Simulation summary

formula  symmetry  system  theory  volume per atom [Å^3/atom]  lab value
ordered HfS<sub>0.5</sub>Se<sub>1.5</sub>  C2/m  -  PET-MAD-S 1.6+D3(BJ) (machine-learned potential)  25  -
zinc-blende aluminium antimonide  -  biaxially strained by +2.4% in the (110) plane  PET-OMat-S (machine-learned potential)  31  unstrained AlSb (F-43m): volume 28.86 Å³/atom (diffraction)
Pb2Si3  R-3m  -  r2SCAN  28  -
InGa<sub>2</sub>AlN<sub>2</sub>As<sub>2</sub>  Pm  under an applied pressure of 4 GPa  PBEsol  17  -